formula	symmetry	system	experiment	method	result
BeHgSe4Zn2	R3m, no. 160	+2% [0001] uniaxial strain	-	HSE06 hybrid DFT	theoretical E_g (direct) 1.188 eV
AlBr6GaPb	R3, no. 146	+0.5% [11-20] uniaxial strain	-	HSE06+D3(BJ)	theoretical E_g (direct) 3.615 eV
MgZnO2	Cm	+0.8% biaxial strain in the (001) plane	MgZnO2 (alloy, P63mc): band gap = 4.5 eV (film)	GGA-PBEsol	theoretical E_g (direct) 1.757 eV
ruthenium tetroxide	C2/c, no. 15	-2% isotropic strain within the (100) plane	-	HSE06+D3(BJ)	theoretical E_g (direct) 3.520 eV
lanthanum fluoride selenide	P63/mmc, no. 194	+2% isotropic strain within the (0001) plane	unstrained LaSeF (P63/mmc): band gap = 2.81 eV (powder, diffuse reflectance)	HSE06@PBE	theoretical E_g (direct) 2.723 eV
Cd3Mg2S3Se2	Imm2, no. 44	-0.5% [001] uniaxial strain	-	TASK	theoretical E_g (direct) 2.952 eV
In5Ga3S8	Pm	-	-	HSE06 hybrid DFT	theoretical E_g (direct) 2.309 eV; harmonic average of the effective mass of holes over crystal directions 0.594 m_e
Sn2PtS3Se3	P3m1	-1.6% biaxial strain in the (0001) plane	-	SCAN0	theoretical E_g (direct) 2.802 eV